| formula | symmetry | method | result | experiment |
|---|---|---|---|---|
| ZnSc2Se | Cmcm | DFT (r2SCAN) | bulk elastic modulus 84 GPa | - |
| Np3AlRb2O12 | C2/m | r²SCAN+U | magnitude of e²qQ/h at the Al site 1.45 MHz; Al NQR frequency ν_NQR (highest line) 0.424 MHz | - |
| Sn3CoMg | C2/m | DFT (r2SCAN) | magnitude of e²qQ/h at the Co site 19.1 MHz; Co NQR frequency ν_NQR (highest line) 4.04 MHz | - |
| Ca2Au3Ga2 | Cmcm | DFT (r2SCAN) | plasma frequency 3.88 eV; Fermi-surface rms average of vF 5.87 ×10⁵ m/s; ρ·λ 21.4 ×10⁻¹⁶ Ω m²; minimum plasma frequency 3.43 eV; ωp,max 4.42 eV; ρλ along the most favorable axis 16.8 ×10⁻¹⁶ Ω m² | - |
| BaMg3GeN4 | Cm | DFT (r2SCAN) | ΔHf -0.8 eV/atom | - |
| ZnMg4Sr | Pmma | DFT (r2SCAN) | DOS at the Fermi level 0.45 per eV per atom | - |
| CuRu3Ti4 | Pmmm | DFT (r2SCAN) | shear modulus of elasticity 77.4 GPa; modulus of elasticity in tension 206 GPa; ν 0.33; mass density 8.06 g/cm^3; bulk modulus (K) 203 GPa; universal anisotropy index (5G_V/GR + KV/KR − 6) 0.68 | - |
| Sc2O3 (scandium oxide) | R-3 | DFT (r2SCAN) | ΔHf -3.8 eV/atom | Sc2O3 (Ia-3): formation enthalpy -3.956 eV/atom (298 K, Kubaschewski thermochemical tables) |